Simulation summary

At the r2SCAN level, TaIr3Al2 [P63/mmc] shows a cell volume per atom of 15 A^3/atom.
According to r2SCAN, Lu3NiGa2In3 [P-62m] has a cell volume per atom of 20 A^3/atom.
At the SevenNet-l3i5 (machine-learned potential) level, Cd2LaNi [Cmcm] (+0.75% uniaxial strain parallel to [010]) shows a cell volume per atom of 22 A^3/atom.
According to PBEsol, Sn3P4 [P-43m] ((111) in-plane biaxial strain of +0.8%) has a cell volume per atom of 24 A^3/atom.
According to r2SCAN, Sr3Tl [P4/mmm] has a cell volume per atom of 45 A^3/atom.
According to rMS-RPBEl, CsRb2MnO4 [I-42m] (under an applied pressure of 0.5 GPa) has a cell volume per atom of 23 A^3/atom.
At the r2SCAN level, Sc3N [R-3c] shows a cell volume per atom of 18 A^3/atom.
At the rev-vdW-DF2 level, Te2Se [R3m] shows a cell volume per atom of 31 A^3/atom.
At the PBEsol level, CoSc2O [R-3m] (-1% uniaxial strain parallel to [0001]) shows a cell volume per atom of 13 A^3/atom.
According to PBEsol, ScB4N5 [I-4] has a cell volume per atom of 7 A^3/atom.
At the PBEsol level, D019 WIr3 [P63/mmc] (-1.6% biaxial strain in the (11-20) plane) shows a cell volume per atom of 14 A^3/atom. Experiment gives unstrained WIr3 (P63/mmc) a volume of 14.35 Å³/atom (diffraction).
At the PET-OMat-S (machine-learned potential) level, WGeO4 [P4/mmm] shows a cell volume per atom of 10 A^3/atom.
According to PET-MAD-S 1.6 (machine-learned potential), Ti3Al [Pm-3n] has a cell volume per atom of 17 A^3/atom. In experiments on Ti3Al (P63/mmc), the volume is 16.72 Å³/atom (300 K, diffraction).
At the PBEsol level, ZnGaSnAs3 [Imm2] shows a cell volume per atom of 24 A^3/atom.
At the PBEsol level, Pt2FeCo [Imm2] shows a cell volume per atom of 13 A^3/atom.
At the GAM level, pyrite-type PbO2 (+3% uniaxial strain parallel to [111]) shows a cell volume per atom of 14 A^3/atom. In the lab, unstrained PbO2 (P42/mnm) shows a volume of 13.87 Å³/atom (diffraction).
According to PBEsol, CdPb4S4Se [R3m] (+2.25% uniaxial strain parallel to [11-20]) has a cell volume per atom of 25 A^3/atom.
According to PET-OMat-S (machine-learned potential), VFe2Al [Fm-3m] ((001) in-plane biaxial strain of -0.5%) has a cell volume per atom of 12 A^3/atom.
At the HSE06 level, LaAu2ScO4 [C2/m] shows a cell volume per atom of 17 A^3/atom.
According to GFN1-xTB (tight binding), In4Ga2AlP7 [R3m] (+1% uniaxial strain parallel to [1-100]) has a cell volume per atom of 24 A^3/atom.
According to HSE06, Mn5CoSn6 [Immm] (remark: doubtful) has a cell volume per atom of 22 A^3/atom.
At the PET-OMat-S (machine-learned potential) level, FeIn4 [Im-3m] shows a cell volume per atom of 23 A^3/atom.
According to MS1, Ca3InNSb2 [Immm] has a cell volume per atom of 25 A^3/atom.
According to MS-B86bl, Ti4CrMoPt2 [P4/mmm] (remark: doubtful: the cells may be in different spin or electronic states, so their differences needn't come from the stated change) has a cell volume per atom of 15 A^3/atom.